Calculated properties

Task: estimate the HSE result for Mn2Co2PtNi3 (space group C2/m) (remark: not the ground state).
Answer: net magnetic moment 0.01 μB/atom

Task: estimate the GAM result for Nb5W4Co (space group P4/mmm) ((100) biaxial strain, ε = -1.5%) (remark: not the ground state; doubtful).
Answer: theoretical band gap 0.00 eV

Task: estimate the r²SCAN result for ScAgNiGa (space group P6_3mc).
Answer: lattice constant a 4.217 Å, lattice constant c 8.491 Å, density 7.144 g/cm³, mean distance to the nearest neighbour 2.597 Å and shortest distance from Ag to another atom 2.684 Å

Task: estimate the v2-sregTM result for Cr2TaWN4 (space group P3).
Answer: net magnetic moment 0.25 μB/atom

Task: estimate the HSE result for Ba2SrI6 (space group P-62m) (+0.8% [11-20] uniaxial strain).
Answer: theoretical band gap 3.79 eV

Task: estimate the GGA-PBEsol result for ordered Sn0.25Ge0.25Si0.5O2 (space group Pm).
Answer: formation energy -2.20 eV/atom

Task: estimate the SevenNet-0 (machine-learned potential) result for AgLi2IrH6 (space group P-3m1).
Answer: lowest optical phonon at the zone centre (negative if imaginary) 44.59 cm⁻¹

Task: estimate the GGA-PBEsol result for CuRhF6 (space group R-3).
Answer: volume 11.8 Å³/atom

When unstrained Si (Ia-3) is measured, the volume is 18.26 Å³/atom (diffraction).
Task: estimate the r2SCAN+rVV10 result for BC8 Si (+3.6% [001] uniaxial strain).
Answer: volume 18.7 Å³/atom

Q: What does PET-MAD-S 1.6 (machine-learned potential) give for RaMgPH (space group P3m1)?
A: The bulk modulus is 42 GPa.

Q: What does LDA give for ordered CsK0.5Rb0.5S3 (space group Cm)?
A: The hole mass (harmonic mean over directions) is 2.935 m_e.

Task: estimate the HSE result for Cd4Hf3SnO12 (space group P-1) (+1.5% uniaxial strain along [001]).
Answer: onset of strong absorption (10 per μm) 4.927 eV, reflectance at 589 nm 11.96 %, refractive index at 589 nm 2.057, extinction coefficient at 589 nm 0.000, refractive index at 193 nm 2.546 and extinction coefficient at 193 nm 0.454